compound, symmetry, case, method, remark, atomic volume [Å³/atom], expt.
AuPTe, Cm, +1.2% uniaxial strain along [010], PET-OMat-S (machine-learned potential), doubtful: it relaxed to a cell whose proportions differ from the given one's by over 8%, 24.5, -
elemental tantalum, R-3m, -, EAM (force field), -, 17.7, "Ta (P-421m): volume = 18.44 Å³/atom (295 K, diffraction)"
AlIr₆Li₅, Immm, -, N12, -, 12.0, -
AlInScLi, Pmmm, -, AM05, -, 19.0, -
VMgO₃, Cmcm, -2% biaxial strain in the (010) plane, GGA-PBEsol, -, 13.5, unstrained VMgO3 (Cmmm): volume = 13.88 Å³/atom (diffraction)
ZnPb₄S₂Se₃, R-3m, -, r2SCAN+SOC, -, 25.9, -
Ga5Al3As8, R3m, +1% uniaxial strain along [11-20], GFN1-xTB (tight binding), -, 23.2, -
Ga3Al2P4Sb, Imm2, +1.5% biaxial strain in the (001) plane, GGA-PBEsol, -, 22.1, -
Mo₂Ta, Cmmm, -, GGA-PBEsol, -, 16.0, -
LaY2RhPd2Si3, Amm2, -, MACE-MPA-0 (machine-learned potential), -, 19.5, -
GaInB₂As₄, Cm, -, SCAN, -, 18.8, -
C12H12N2Te2, P-1, +3% uniaxial strain along [001], r2SCAN+D3(BJ), -, 11.4, "unstrained C12H12N2Te2 (P-1): volume = 11.63 Å³/atom (93 K, diffraction)"
Ni₄Ca₇Sr, P1, +3% biaxial strain in the (100) plane, HSE, -, 31.5, -
CsUO3Br, P21/m, +1% uniaxial strain along [010], PET-MAD-S 1.6 (machine-learned potential), -, 24.3, -
ZrPbS₃, Pm-3m, -, MACE-MPA-0 (machine-learned potential), -, 25.0, ZrPbS3 (Pnma): volume = 23.63 Å³/atom (diffraction)
ZrHgCu₂S₂Te₂, C2, -0.75% uniaxial strain along [001], GGA-PBEsol, -, 24.6, -
Sn₃AlZn₄Ca₂, C222, -, r²SCAN, -, 22.0, -
IrTiY₂Si₂, P-4m2, -, OFR2, -, 19.1, -
Zr₄CN, I-4m2, -, GGA-PBEsol, -, 16.5, -
Ba₂ZnAsBi, P2₁/m, -1% biaxial strain in the (010) plane, GGA-PBEsol, -, 34.2, -
Bi₂Ge₃O₉, P6₃/m, -2.4% biaxial strain in the (11-20) plane, r2SCAN+D3(BJ), -, 14.2, unstrained Bi2Ge3O9 (P63/m): volume = 14.86 Å³/atom (diffraction)
barium digermanide, P6/mmm, -, GGA-PBEsol, -, 27.4, BaGe2 (I41/amd): volume = 27.76 Å³/atom (diffraction)
WTi2S2Se4, P3m1, -1% biaxial strain in the (0001) plane, rev-vdW-DF2, -, 20.8, -
CS₁₄, R-3m, at 0.5 GPa, r2SCAN+D3(BJ), -, 24.6, CS14 (R-3m) at ambient pressure: volume = 25.30 Å³/atom (diffraction)
Hg₂AuAg₃O₈, P-1, -1% uniaxial strain along [100], r²SCAN, -, 13.0, -
barium iron tantalate, P4/mmm, +1.6% biaxial strain in the (001) plane, GAM, not the ground state, 14.3, -
SnAuYS₃, Cmcm, -, PET-MAD-S 1.6+D3(BJ) (machine-learned potential), -, 23.8, -
C₂₀H₁₂N₄S₄, C2/c, -, HSE06+D3(BJ), doubtful: the cell isn't fully relaxed, 11.0, "volume = 11.37 Å³/atom (293 K, diffraction)"
CdPb₂S₃, I4/mmm, +1.5% biaxial strain in the (110) plane, GGA-PBEsol, -, 24.6, -
Ru3Co2Al5, R-3m, at 6 GPa, OFR2, -, 12.1, -
Cd₄PbSe₅, I4/mmm, -, r²SCAN, -, 24.4, -
MoVB₂, Cm, -, r²SCAN, -, 9.7, -